crystal; space group; theory; result; measured
BiSnLi₂; Fm3̄m; r2SCAN+rVV10, from the optical spectrum; plasma frequency of the Drude term 9.15 eV; -
ScMgSbTe; P3m1; r2SCAN+rVV10; "ρ_calc 5.09 g/cm^3; decomposition energy ΔEd (compound minus competing phases) 55 meV atom⁻¹; E_coh per atom 3.86 eV/atom"; -
2H-gallium monosulfide; -; r2SCAN+D4; "ρ_calc 3.91 g/cm^3; decomposition energy ΔEd (compound minus competing phases) -92 meV atom⁻¹"; density = 3.86 g/cm³ (298 K)
Li₂TeCl₆; Pnnm; r2SCAN+rVV10; "ρ_calc 2.91 g/cm^3; decomposition energy ΔEd (compound minus competing phases) 28 meV atom⁻¹; E_coh per atom 2.88 eV/atom"; -
Mg₂TlSbTe₄; R3̄m; r2SCAN, of the electrons alone, at long wavelengths; "Δn 0.259; n 3.939"; -
YOs4P12; Im-3; a learned potential, Reuss's bound at 300 K, on a structure that the potential relaxed and DFT didn't; KR (300 K, MLIP) 187 GPa; bulk modulus = 189 GPa (synchrotron powder XRD in diamond anvil cell to 10 GPa)
VLiCs₂O₄; Pmn2₁; r2SCAN+rVV10; net magnetization 0.0 μB per atom; -
Bi₅Na₂; P4/mbm; r2SCAN+rVV10, from the Fermi surface; directionally averaged Drude plasma energy 7.35 eV; -
chalcopyrite zinc tin diarsenide; -; r2SCAN+rVV10; "min. optical phonon freq. (Γ point) 63 cm-1; frequency of the highest optical mode at the Γ point (LO–TO splitting included) 252 cm-1"; -
Cu₂RbS₂; I4/mmm; GGA-PBEsol; electrical resistivity of a square nanowire 8 nm wide at 300 K 48.9 μΩ-cm; -
V₈Tl₇Rb₉O₂₈; P3m1; r²SCAN; net magnetization 0.0 μB per atom; -
NaLuS₂ (sodium lutetium sulfide); R3̄m; HSE; calculated minimum vertical gap between the valence and conduction bands 4.34 eV; -
Tl₄Zr₃; P4/mbm; r²SCAN; "ρ_calc 10.47 g/cm^3; decomposition energy ΔEd (compound minus competing phases) 145 meV atom⁻¹; E_coh per atom 3.62 eV/atom; total DOS at the Fermi energy 0.73 per eV per atom"; -
C15 Fe₂Zr; -; GGA-PBE; "maximum local magnetic moment 1.89 μ_B; saturation magnetisation μ_0M_s 0.82 T; abs((N_↑ − N_↓)/(N_↑ + N_↓)) at EF 10 %; energy change from FM to the most stable non-FM ordering 75 meV per magnetic atom"; ordered moment = 2.11 μB (single crystal, for Fe, 4.2 K, polarized and unpolarized neutron diffraction), saturation moment per atom = 1.04 μB (cubic Laves, polycrystal, 4.2 K, saturation magnetization)
Ir₄CaSr; F4̄3m; r²SCAN; "ρ_calc 13.49 g/cm^3; E_coh per atom 5.80 eV/atom; total DOS at the Fermi energy 0.61 per eV per atom"; -
CrCl₃ (chromic chloride); P6₃/mcm; r2SCAN+rVV10; "maximum local magnetic moment 2.63 μ_B; saturation magnetisation μ_0M_s 0.00 T; energy change from FM to the most stable non-FM ordering -73 meV per magnetic atom"; "CrCl3 (R-3): ordered moment = 2.86 μB (for Cr, at 5.5 K, by neutron diffraction, on a single crystal); CrCl3 (phase not stated): saturation magnetisation = 0.388 T (1.5 K)"